compound & space group & case & lab value & functional & remark & cell volume per atom [Å³ per atom] \\
\hline
Al₂SeS & R3m & - & - & PBEsol+D3 & - & 22.6 \\
BaCaPd₂Al₄ & Amm2 & - & - & r²SCAN+SOC & - & 22.6 \\
LuIr & P63/mmc & +2.4% uniaxial strain along [0001] & unstrained LuIr (Pm-3m): volume 18.50 Å³/atom (diffraction) & MACE-MPA-0 (machine-learned potential) & doubtful: it relaxed to a cell whose proportions differ from the given one's by over 8% & 21.9 \\
TiGeSi & Cmmm & - & - & PBEsol & - & 14.8 \\
Ti₃Cu₄ & I4/mmm & under biaxial strain of -1% in the (001) plane & unstrained Ti3Cu4 (I4/mmm): volume 13.86 Å³/atom (diffraction) & PBEsol & - & 13.3 \\
TiZrW₂N₄ & Amm2 & - & - & SG4 & - & 10.3 \\
Mg₃ZnO₄ & P4/nmm & under biaxial strain of -2.25% in the (001) plane & - & r²SCAN & - & 9.1 \\
Mg3Zn2Te5 & I-4m2 & +2.25% uniaxial strain along [001] & - & mBEEF & - & 32.0 \\
Ta₂PdSb₃ & P4̄m2 & - & - & PET-MAD-S 1.6 (machine-learned potential) & - & 20.5 \\
Zr₃Cu₂AuAl₃ & P6̄2m & - & - & SCAN & - & 17.0 \\
Zr2SSeTe2 & P3m1 & - & - & LDA & - & 25.0 \\
BaMg3Se4 & P63/mmc & - & - & LDA & - & 22.7 \\
sodium hydrosulfide & P2₁/m & - & - & PET-MAD-S 1.6+D3(BJ) (machine-learned potential) & - & 16.4 \\
Hf₂N₂Se & P6₃/mmc & under biaxial strain of +1.5% in the (0001) plane & - & PBEsol & - & 14.9 \\
ScHf₂Ir₃ & P4/mmm & - & - & PBEsol & - & 16.8 \\
Y₄Ga₂Al & R3̄m & - & - & r²SCAN+SOC & - & 25.5 \\
Sr2BiSbO6 & R-3 & at 2 GPa & - & r²SCAN & - & 14.6 \\
Ag₂Au₂Sn & Cm & - & - & r²SCAN & - & 18.6 \\
MgCdZnO₃ & P3̄m1 & [0001] axis strained uniaxially by -3% & - & MACE-MPA-0 (machine-learned potential) & - & 11.0 \\
zincblende aluminum nitride & - & P = 16 GPa & AlN (P63mc) at ambient pressure: volume 10.43 Å³/atom (diffraction) & PBEsol & - & 9.8 \\
KNa₂P & Fm3̄m & - & - & r²SCAN & - & 23.1 \\
lithium perrhenate & I4̄ & - & LiReO4 (P-1): volume 14.47 Å³/atom (diffraction) & r²SCAN & - & 24.9 \\
SrRuTeO₆ & P312 & P = 20 GPa & - & HSE06 & - & 12.1 \\
PdAuSn & F4̄3m & - & - & SevenNet-0 (machine-learned potential) & - & 21.7 \\